When Cs4PbCl6 [R-3c, no. 167] (biaxially strained by -2.4% in the (11-20) plane) is calculated with PBE, the lattice constant a is 13.30 Å, the lattice constant c is 16.41 Å, the density is 3.684 g/cm³, the mean distance to the nearest neighbour is 3.134 Å, the shortest distance from Pb to its first shell of neighbours is 2.909 Å and the longest distance from Pb to its first shell of neighbours is 2.930 Å. Experiment gives unstrained Cs4PbCl6 (R-3c) a = 13.182, c = 16.641 Å.
When B31 nickel monosilicide (8 GPa) is calculated with r2SCAN, the lattice constant a is 5.053 Å, the lattice constant b is 3.313 Å, the lattice constant c is 5.455 Å, the density is 6.312 g/cm³, the mean distance to the nearest neighbour is 2.242 Å and the shortest distance from Si to its first shell of neighbours is 2.242 Å. Experiment gives NiSi (Pnma) at ambient pressure a density of 5.92 g/cm³. Experiment gives NiSi (orthorhombic Pnma) a = 5.178, b = 3.331 Å (Pnma setting, powder XRD, on the paper's own axes).
We ran PBE on rhombohedral cesium tribromogermanate (biaxially strained by -2% in the (0001) plane) and found that its lattice constant a is 7.885 Å, its density is 3.863 g/cm³, its mean distance to the nearest neighbour is 2.840 Å, its shortest distance from Ge to its first shell of neighbours is 2.562 Å and its longest distance from Ge to its first shell of neighbours is 2.562 Å. Experimentally, unstrained CsGeBr3 (R3m) has a = 7.905, c = 9.976 Å (powder X-ray diffraction).
We ran PBEsol on Ga [Cmce] (-4.5% biaxial strain in the (001) plane) and found that its lattice constant a is 4.296 Å, its density is 6.265 g/cm³, its mean distance to the nearest neighbour is 2.439 Å, its shortest distance from Ga to its first shell of neighbours is 2.439 Å and its strain normal to the (001) plane is 4.455 %. In experiments on Ga (Cmce), a = 4.523, b = 7.661, c = 4.524 Å (diffraction, on the paper's own axes). In experiments on unstrained Ga (complex, Cmce), the density is 5.91 g/cm³ (298 K).
We ran PBE+D3(BJ) on MoSSe [Cm] (at 2 GPa) and found that its lattice constant a is 24.96 Å, its lattice constant b is 3.192 Å, its lattice constant c is 5.524 Å, its density is 6.404 g/cm³, its mean distance to the nearest neighbour is 2.434 Å and its shortest distance from Se to its first shell of neighbours is 2.507 Å.
We ran LDA on SnSiGeO6 [P2, no. 3] (4 GPa) and found that its lattice constant a is 5.289 Å, its lattice constant b is 5.992 Å, its lattice constant c is 5.231 Å, its density is 3.642 g/cm³, its mean distance to the nearest neighbour is 1.671 Å and its shortest distance from O to its first shell of neighbours is 1.592 Å.
We ran PBE on Ta2NbMo2C5 [I4/mmm, no. 139] and found that its lattice constant a is 3.133 Å, its lattice constant c is 22.27 Å, its density is 10.74 g/cm³ and its mean distance to the nearest neighbour is 2.204 Å.
We ran r2SCAN on spinel MnV2O4 and found that its lattice constant a is 8.471 Å, its density is 4.825 g/cm³ and its mean distance to the nearest neighbour is 2.013 Å. Experiment gives it a = 8.522 Å (cubic spinel, 298 K) and a density of 4.76 g/cm³ (cubic spinel, pycnometry).
We ran PBEsol on ferroelectric lithium metatantalate and found that its lattice constant a is 5.144 Å, its lattice constant c is 13.78 Å, its density is 7.442 g/cm³, its mean distance to the nearest neighbour is 1.945 Å, its shortest distance from Ta to its first shell of neighbours is 1.922 Å and its longest distance from Ta to its first shell of neighbours is 2.058 Å. In experiments on it, a = 5.153, c = 13.755 Å (rhombohedral) and the density is 7.35 g/cm³ (powder, 293 K).
We ran PBEsol on LiMgSn [P63/mmc, no. 194] and found that its lattice constant a is 4.893 Å, its lattice constant c is 6.233 Å, its density is 3.853 g/cm³ and its mean distance to the nearest neighbour is 2.922 Å.
We ran PBE on Cd2MgZnTe4 [C2, no. 5] and found that its lattice constant a is 9.167 Å, its lattice constant b is 12.95 Å, its lattice constant c is 6.482 Å, its density is 5.037 g/cm³ and its mean distance to the nearest neighbour is 2.748 Å.
We ran PBEsol on a 2D sheet of ordered Hf0.5Zr0.5O2 (uniaxially strained in-plane by -1%, normal to a shortest lattice vector) and found that its lattice constant a is 3.236 Å, its lattice constant b is 5.537 Å, its mean distance to the nearest neighbour is 2.083 Å, its height between the outermost atoms is 1.931 Å, its shortest distance from O to its first shell of neighbours is 2.073 Å and its longest distance from O to its first shell of neighbours is 2.103 Å.
We ran r2SCAN on WTi3Si2Ge2 [Pm, no. 6] (biaxially strained by -1.2% in the (001) plane) and found that its lattice constant a is 4.871 Å, its lattice constant b is 3.019 Å, its lattice constant c is 8.233 Å, its density is 7.253 g/cm³, its mean distance to the nearest neighbour is 2.635 Å and its shortest distance from Ti to its first shell of neighbours is 2.639 Å.
We ran PBEsol on Li5NCl2 [R-3m, no. 166] (12 GPa) and found that its lattice constant a is 3.400 Å, its lattice constant c is 26.09 Å, its density is 2.281 g/cm³, its mean distance to the nearest neighbour is 2.050 Å, its shortest distance from Li to its first shell of neighbours is 1.818 Å and its longest distance from Li to its first shell of neighbours is 2.376 Å.
When MgZn2O3 [Imm2, no. 44] (20 GPa) is calculated with r2SCAN, the lattice constant a is 3.132 Å, the lattice constant b is 9.343 Å, the lattice constant c is 4.345 Å, the density is 5.305 g/cm³, the mean distance to the nearest neighbour is 1.893 Å and the shortest distance from O to its first shell of neighbours is 1.882 Å.
We ran PBEsol on aluminum orthoniobate [Pnc2, no. 30] (biaxially strained by -1.5% in the (100) plane) and found that its lattice constant a is 4.874 Å, its lattice constant b is 4.534 Å, its lattice constant c is 5.367 Å, its density is 5.149 g/cm³, its mean distance to the nearest neighbour is 1.877 Å and its shortest distance from Al to its first shell of neighbours is 1.843 Å.
We ran PBE on PrNi2BGe [Cmcm] and found that its lattice constant a is 4.061 Å, its lattice constant b is 10.99 Å and its lattice constant c is 6.890 Å.
We ran PBEsol on WGeSi [Cm, no. 8] (+1.6% strain applied along the [001] axis) and found that its lattice constant a is 8.626 Å, its lattice constant b is 3.243 Å, its lattice constant c is 12.84 Å, its density is 11.02 g/cm³, its mean distance to the nearest neighbour is 2.627 Å and its shortest distance from W to its first shell of neighbours is 2.603 Å.
When ordered Hf0.75Ti0.25N [R-3m, no. 166] (biaxially strained by +1.6% in the (10-10) plane) is calculated with PBE, the lattice constant a is 3.156 Å, the lattice constant c is 31.37 Å, the density is 11.62 g/cm³, the mean distance to the nearest neighbour is 2.229 Å, the shortest distance from Hf to its first shell of neighbours is 2.229 Å and the longest distance from Hf to its first shell of neighbours is 2.285 Å.
When Ta2NbVC3 [R3m, no. 160] is calculated with PBEsol, the lattice constant a is 3.079 Å, the lattice constant c is 29.63 Å, the density is 11.09 g/cm³, the mean distance to the nearest neighbour is 2.141 Å, the shortest distance from V to its first shell of neighbours is 2.028 Å and the longest distance from V to its first shell of neighbours is 2.028 Å.
We ran PBEsol on ordered W0.75Mo0.25O3 [P4, no. 75] and found that its lattice constant a is 5.239 Å, its lattice constant c is 7.882 Å, its density is 6.443 g/cm³, its mean distance to the nearest neighbour is 1.827 Å, its shortest distance from Mo to its first shell of neighbours is 1.734 Å and its longest distance from Mo to its first shell of neighbours is 1.893 Å.
We ran PBEsol on SnBi [I-4m2, no. 119] and found that its lattice constant a is 6.087 Å, its lattice constant c is 3.236 Å, its density is 9.078 g/cm³, its mean distance to the nearest neighbour is 3.149 Å, its shortest distance from Bi to its first shell of neighbours is 3.149 Å and its longest distance from Bi to its first shell of neighbours is 3.236 Å.
We ran PBE on AlB2-type yttrium diboride [P6/mmm, no. 191] (biaxially strained by +1.6% in the (0001) plane) and found that its lattice constant a is 3.345 Å, its lattice constant c is 3.826 Å, its density is 4.951 g/cm³, its mean distance to the nearest neighbour is 2.194 Å, its shortest distance from Y to its first shell of neighbours is 2.718 Å and its longest distance from Y to its first shell of neighbours is 2.718 Å. In experiments on unstrained YB2 (AlB2 type, P6/mmm), the density is 5.05 g/cm³ (calculated from lattice parameters). In experiments on unstrained YB2 (P6/mmm), a = 3.29, c = 3.835 Å (diffraction).
When Pt2NCl [P-4m2] is calculated with PBEsol, the lattice constant a is 3.038 Å, the lattice constant c is 6.511 Å, the density is 12.15 g/cm³, the mean distance to the nearest neighbour is 2.121 Å, the shortest distance from N to its first shell of neighbours is 2.006 Å and the longest distance from N to its first shell of neighbours is 2.006 Å.
When WMoS4 [P-6m2] (+0.75% biaxial strain in the (0001) plane) is calculated with PBE+D3(BJ), the lattice constant a is 3.175 Å, the lattice constant c is 12.09 Å, the density is 6.420 g/cm³, the mean distance to the nearest neighbour is 2.409 Å, the shortest distance from W to its first shell of neighbours is 2.412 Å and the longest distance from W to its first shell of neighbours is 2.412 Å.
We ran PBEsol on VTa2NbO8 [Cmm2, no. 35] (biaxially strained by +2% in the (001) plane) and found that its lattice constant a is 6.866 Å, its lattice constant b is 6.932 Å, its lattice constant c is 5.845 Å, its density is 7.566 g/cm³, its mean distance to the nearest neighbour is 2.011 Å and its shortest distance from O to its first shell of neighbours is 1.991 Å.
We ran PBEsol on NaCl-type hafnium(IV) carbide and found that its lattice constant a is 4.605 Å, its density is 12.96 g/cm³, its mean distance to the nearest neighbour is 2.302 Å, its shortest distance from C to its first shell of neighbours is 2.302 Å and its longest distance from C to its first shell of neighbours is 2.302 Å. In the lab, it shows a = 4.638 Å (fcc) and a density of 12.67 g/cm³ (rock salt, theoretical density).
When niobium monophosphide [I41md, no. 109] is calculated with PBE, the lattice constant a is 3.343 Å, the lattice constant c is 11.44 Å, the density is 6.439 g/cm³, the mean distance to the nearest neighbour is 2.541 Å and the shortest distance from Nb to another atom is 2.541 Å. When NbP (I41md) is measured, a = 3.332 Å and the density is 6.54 g/cm³ (tetragonal, theoretical density).
We ran PBE on Ge5Si9 [R3m] and found that its lattice constant a is 3.932 Å, its lattice constant c is 67.42 Å, its density is 3.399 g/cm³ and its mean distance to the nearest neighbour is 2.395 Å.
We ran PBEsol on NbMnC [Pnc2, no. 30] and found that its lattice constant a is 5.100 Å, its lattice constant b is 4.612 Å, its lattice constant c is 5.919 Å, its density is 7.627 g/cm³, its mean distance to the nearest neighbour is 2.046 Å and its shortest distance from C to its first shell of neighbours is 2.039 Å.
We ran PBEsol on HfTi3O8 [Pm] (-1% biaxial strain in the (001) plane) and found that its lattice constant a is 5.973 Å, its lattice constant b is 3.752 Å, its lattice constant c is 9.257 Å, its density is 3.603 g/cm³, its mean distance to the nearest neighbour is 1.851 Å and its shortest distance from Hf to its first shell of neighbours is 1.914 Å.
We ran r2SCAN on Au3Cu3Sn5Bi [P3m1, no. 156] and found that its lattice constant a is 4.297 Å, its lattice constant c is 15.96 Å, its density is 10.30 g/cm³ and its mean distance to the nearest neighbour is 2.696 Å.